When orthorhombic Eu$_2$PdPtGe$_6$ (Amm2) is calculated with AM05+U+SOC, the D(E) averaged from about 0.4 eV below to about 0.4 eV above E$_F$ is 0.329 states/eV per atom, the maximum local spin moment is 6.706 μ_B and the maximum magnitude of the site-projected orbital moment is 0.038 μ_B.
When β-Cu$_2$HgI$_4$ (I-42m) (uniaxial strain ε = +3% along [001]) is calculated with DFT-HSE06 (remark: without LO-TO splitting), the highest Γ-point phonon frequency is 128 cm-1.
We ran DFT (LDA) on trigonal NaScTe$_2$ (P-3m1) and found that its Debye temperature derived from elastic moduli is 242.2 K.
When monoclinic KNaHOCl (Pm) is calculated with DFT-r2SCAN, the total (electronic + ionic) dielectric constant is 6.0.
When trigonal In$_3$NP$_2$ (P3m1) is calculated with DFT-HSE06, the average volume per atom is 22.0 Å3/atom.
When rhombohedral BaHfF$_6$ (R-3m) is calculated with DFT-r2SCAN, the total (electronic + ionic) dielectric constant is 11.3.
We ran DFT-HSE06 on MgHfIrIn (F-43m) and found that its computed band gap is 1.20 eV.
We ran DFT-HSE06 on cubic MgLu$_2$O$_4$ (Fd-3m) and found that its computed band gap is 5.43 eV.
We ran DFT-r2SCAN on BaZn (Cmcm) and found that its D(E) averaged from about 0.4 eV below to about 0.4 eV above E$_F$ is 0.884 states/eV per atom, its direction-averaged ω$_p$ is 2.722 eV, its mean ρ$_0$ × λ over crystal directions is 25.21 10⁻¹⁶ Ω m² and its energy relative to the CsCl-type phase is -29.37 meV atom⁻¹.
When tetragonal ordered ScTa$_{0.5}$Nb$_{0.5}$Ge (P-4m2) is calculated with DFT-PBEsol, the computed band gap is 0.00 eV.
When Al2Se2Te (I41md) (at 8 GPa) is calculated with DFT-PBEsol, the average volume per atom is 22.6 Å3/atom.
In experiments on unstrained Fe3Si (D0_3 (AlFe3 type), Fm-3m), the ordered moment is 2.2 μB (for Fe, 0 K, C site). When D03 Fe$_3$Si (uniaxial strain ε = -0.8% along [001]) is calculated with MVS, the D(E) averaged from about 0.2 eV below to about 0.2 eV above E$_F$ is 0.747 states/eV per atom, the ⟨v$_F$⟩ is 3.974 10⁵ m/s, the spin polarization near the Fermi level is -53.36 % and the maximum local spin moment is 2.717 μ_B.
We ran WC on hexagonal AlAgZn (P-6m2) (lattice fixed to that of MgAgZn) and found that its D(E) averaged from about 0.2 eV below to about 0.2 eV above E$_F$ is 0.357 states/eV per atom and its ⟨v$_F$⟩ is 8.873 10⁵ m/s.
When orthorhombic Cs$_2$AgAuTe$_2$ (Amm2) is calculated with DFT-PBEsol, the lattice constant a is 11.06 Å, the cell length b is 4.750 Å, the c-axis length is 8.156 Å, the mass density is 6.400 g/cc, the ⟨d$_{NN}$⟩ is 3.103 Å and the mean interatomic distance between gold and its 3 nearest neighbouring atoms is 2.731 Å.
When SrNiSi2 (R3m) is calculated with SevenNet-0 (machine-learned potential), the average volume per atom is 19.3 Å3/atom.
We ran DFT (LDA) on ZrNbSiC (P-6m2) and found that its average volume per atom is 14.3 Å3/atom.
When Ta2GeSi3 (P4mm) is calculated with BEEF-vdW, the average volume per atom is 15.1 Å3/atom.
When monoclinic SrSnHgO$_2$Br$_2$ (Cm) (lattice fixed to that of SrSnHgO$_2$Cl$_2$) is calculated with DFT-HSE06, the computed band gap is 3.07 eV.
We ran rVV10 on trigonal ZnGa$_2$SiO$_6$ (P-3m1) and found that its lowest Γ-point phonon frequency excluding acoustic modes (imaginary reported as negative) is 45.17 cm-1.
We ran PET-OMat-S (machine-learned potential) on orthorhombic Mn$_2$InB$_2$ (Cmmm) and found that its average volume per atom is 10.6 Å3/atom.
When LuZnPO (R-3m) is calculated with r2SCAN+D3(BJ)-ATM (remark: without LO-TO splitting), the highest Γ-point phonon frequency is 494 cm-1.
We ran r2SCAN+rVV10 on tetragonal CrFeSe$_2$ (P-4m2) (remark: not the ground state; doubtful; without LO-TO splitting) and found that its highest Γ-point phonon frequency is 330 cm-1.
We ran TASK on monoclinic MnHgCl$_2$ (C2/m) ((010)-plane biaxial strain: +0.8%) and found that its magnetization M is 0.00 μ_B/atom.
We ran rVV10 on orthorhombic AuF$_2$ (Cmce) and found that its D(E) averaged from about 0.2 eV below to about 0.2 eV above E$_F$ is 0.532 states/eV per atom.
When rhombohedral AgIO$_3$ (R3m) is calculated with DFT (LDA), the lowest Γ-point phonon frequency excluding acoustic modes (imaginary reported as negative) is -146.9 cm-1.
When CuAgB2S4 (I-4) is calculated with DFT (LDA), the electron effective mass is 0.55 m₀.
We ran DFT-HSE06 on hexagonal ZrZnCu (P-6m2) (remark: doubtful: it includes the strain energy of another functional's geometry) and found that its enthalpy of formation is -0.18 eV per atom.
We ran PET-OMat-S+D3(BJ) (machine-learned potential) on monoclinic LaScIn$_2$N$_4$ (C2/m) and found that its Voigt–Reuss–Hill shear modulus is 63.62 GPa, its VRH Young's modulus is 165.0 GPa, its Poisson's ratio (Hill) is 0.297, its longitudinal acoustic velocity (polycrystalline average) is 5.569 km s⁻¹, its transverse acoustic velocity v$_T$ in polycrystalline form is 2.993 km s⁻¹ and its Debye temperature derived from elastic moduli is 415.6 K.
When orthorhombic B$_2$AsP (Pmc2$_1$) is calculated with DFT-r2SCAN, the average volume per atom is 12.6 Å3/atom.
When tetragonal TiNiRu$_5$ (P4/mmm) is calculated with HSE12 (remark: without LO-TO splitting), the highest Γ-point phonon frequency is 312 cm-1.
We ran MACE-MPA-0 (machine-learned potential) on HfTi2SiO8 (Cmm2) (at 1.5 GPa) and found that its average volume per atom is 10.3 Å3/atom.
Measurements on SrSi2 (P4332) find a Debye temperature of 380 K (polycrystal, from elastic constants, quoted from Hashimoto et al.). When rhombohedral SrSi$_2$ (R-3m) is calculated with PET-OMat-S (machine-learned potential), the Debye temperature derived from elastic moduli is 403.1 K.